Calculated properties

| Crystal | Space group | Case | Method | Remark | Result | experimental value |
|---|---|---|---|---|---|---|
| Mg4Zn2STe5 | P3m1 | - | HSE03+SOC | - | computed bandgap energy 0.00 eV | - |
| Hf4SnS9Se | P3m1 | 6 GPa | HSE06+D3 | - | lattice parameter a 3.552 Å; length of lattice vector c 27.52 Å; mass density 6.626 g/cm³; mean nearest-neighbor separation 2.513 Å; shortest Se–neighbor distance in the first coordination shell 2.616 Å; longest Se bond length in the first coordination shell 2.616 Å | - |
| Hf5MoNi4 | P4/mmm | - | r2SCAN | - | bulk modulus 159 GPa | - |
| Rh5GaP | P4/mmm | - | HSEsol | - | density of electronic states g(E) within roughly 0.2 eV on either side of the Fermi level 0.395 states/eV per atom | - |
| BaCaIr3Rh | R-3m | - | BLYP | - | density of electronic states g(E) within roughly 0.4 eV on either side of the Fermi level 1.096 states/eV per atom | - |
| Si4CSn3 | Pmm2 | (001)-plane biaxial strain: -2% | HSE06 | - | computed bandgap energy 0.00 eV | - |
| InAl3N2As2 | R3m | - | MACE-MPA-0 (machine-learned potential) | - | lowest ω_opt(Γ) (< 0 if imaginary) 50.98 cm⁻¹ | - |
| Al2In2NPAs2 | Amm2 | - | r2SCAN | - | energy relative to the ordered Pmm2 structure -20.31 meV per atom | - |
| wolframite-type MgMoO4 | P2/c | - | PBEsol | - | optical transition energy (median) 5.526 eV | - |
| C20H14S2 | P2_1/c | 3 GPa | r2SCAN+D3(BJ) | - | volume per atom 8.5 Å³ per atom | C20H14S2 (P21/c) at ambient pressure: volume 10.11 Å³/atom (93 K, diffraction) |
| Ni2Cu7 | P-31m | - | SevenNet-l3i5 (machine-learned potential) | - | Hill shear modulus 48.31 GPa; E_VRH 132.1 GPa; elastic stiffness c11 254.3 GPa; elastic stiffness c12 138.8 GPa; elastic stiffness c13 113.1 GPa; elastic stiffness c33 257.5 GPa | - |
| CaMg6Lu | P-6m2 | - | PBEsol | - | bulk modulus 37 GPa | - |
| NaBiTi2O6 | C2/c | - | HSE06 | - | computed min. direct gap 4.743 eV; Hill shear modulus 22.78 GPa; E_VRH 57.79 GPa; νH 0.268; longitudinal wave speed cL in a polycrystal 4.024 km/s; transverse acoustic velocity vT in polycrystalline form 2.264 km/s | Na0.5Bi0.5TiO3 (alloy, R3c): optical gap 3.03 eV (ceramic, direct-gap Tauc plot, UV-visible Tauc plot) |
| Cr4ZrSe8 | P-3m1 | opposite spins on successive (10-10) layers | r2SCAN | - | computed bandgap energy 0.00 eV | - |
| Ba3SrGe2O6 | P-3m1 | (10-10)-plane biaxial strain: +1% | rSCAN | - | mh* (harmonic average over directions) 0.993 mₑ | - |
| HgZn4S2Te3 | Cm | - | HSE06 | - | computed min. direct gap 1.487 eV | - |
| Ag3Cd2SbO6 | C2/m | - | r2SCAN | - | me* 0.32 mₑ | - |
| SrLiTeF | P4/nmm | - | mBEEF | - | volume per atom 22.4 Å³ per atom | - |
| CH4N2Se | Pmc2_1 | +3.6% [100]/[001] shear strain | r2SCAN+D3(BJ) | - | me* 2.12 mₑ | - |
| RuCo2NiRhAl5 | Amm2 | - | HSE06 | doubtful: the cells may be in different spin or electronic states, so their differences needn't come from the stated change | density of electronic states g(E) within roughly 0.2 eV on either side of the Fermi level 0.192 states/eV per atom | - |
| Ga2Al3BAs6 | Cm | (010)-plane biaxial strain: +2.4% | LAK | - | computed min. direct gap 0.965 eV | - |
| W2Re2S5Te3 | P3m1 | (0001)-plane biaxial strain: -1% | r2SCAN+D3(BJ) | - | strain perpendicular to the (0001) plane 0.555 % | - |
| Sr2CrTaO6 | P4/mbm | - | GW (G0W0@r2SCAN) | not the ground state | computed bandgap energy 1.42 eV | - |
| Sn3PbTe4 | Pm-3m | at 1.5 GPa | r2SCAN | doubtful: the gap is so narrow that the bands may be crossed or inverted | computed min. direct gap 0.065 eV | - |
| TiCo6Al5 | Cmmm | - | PBEsol | - | volume per atom 11.5 Å³ per atom | - |
| ZnInGeN3 | Cc | - | PBE0 | - | computed min. direct gap 2.903 eV | - |
| Cu2Mo2O7 | P-1 | - | HSE06 | - | computed bandgap energy 2.22 eV | - |
| HgMnCl6 | C2/m | - | rev-vdW-DF2 | - | formation energy per atom -0.83 eV per atom | - |
| Cu2ZnCdGa2S6 | P1 | (001)-plane biaxial strain: -2.4% | HSE06 | - | computed bandgap energy 1.68 eV | - |
| VRuCoAl | P4mm | - | PET-OMat-S (machine-learned potential) | - | Hill shear modulus 99.40 GPa; E_VRH 255.6 GPa; elastic stiffness c11 317.4 GPa; elastic stiffness c12 136.7 GPa; elastic stiffness c13 145.1 GPa; elastic stiffness c33 298.3 GPa | - |
| WTi2O6 | P-31m | - | r2SCAN | - | volume per atom 10.5 Å³ per atom | - |
| GaBNSb | P3m1 | 3 GPa | r2SCAN+rVV10 | - | lattice parameter a 3.226 Å; length of lattice vector c 19.76 Å; mass density 6.052 g/cm³; mean nearest-neighbor separation 1.982 Å; shortest Ga–neighbor distance in the first coordination shell 1.899 Å; longest Ga bond length in the first coordination shell 3.483 Å | - |